HSE06+D3 gives Sc5Sn3 (space group P63/mcm) a mean atomic volume of 22.1 Å³/atom. As measured, it has a volume of 22.85 Å³/atom (diffraction).
revPBE+D3 gives Na7Co2O6 (space group C2/c) a mean atomic volume of 14.0 Å³/atom. In the lab, Na7Co2O6 (C2/c) shows a volume of 14.47 Å³/atom (diffraction).
r2SCAN+rVV10 predicts that KIn(TeO3)2 (space group Pnma) has a mean atomic volume of 15.6 Å³/atom. Experiment gives it a volume of 16.01 Å³/atom (298 K, diffraction).
LAK predicts that monoclinic MoO2 has a mean atomic volume of 11.4 Å³/atom. In experiments on it, the volume is 10.96 Å³/atom (diffraction).
MS2 gives Tl6SeI4 (space group P4/mnc) a mean atomic volume of 37.5 Å³/atom. As measured, Tl6SeI4 (P4/mnc) has a volume of 37.04 Å³/atom (diffraction).
PET-OMat (a learned potential that was trained on PBE), at its own relaxed structure and not DFT's predicts that Li2B4O7 (space group I41cd) has a mean atomic volume of 9.6 Å³/atom. Experimentally, it has a volume of 8.89 Å³/atom (diffraction).
revPBE predicts that WB4 (space group P63/mmc) has a mean atomic volume of 8.4 Å³/atom.
DFT (PBE) gives cubic Laves phase LuFe2 a mean atomic volume of 15.2 Å³/atom.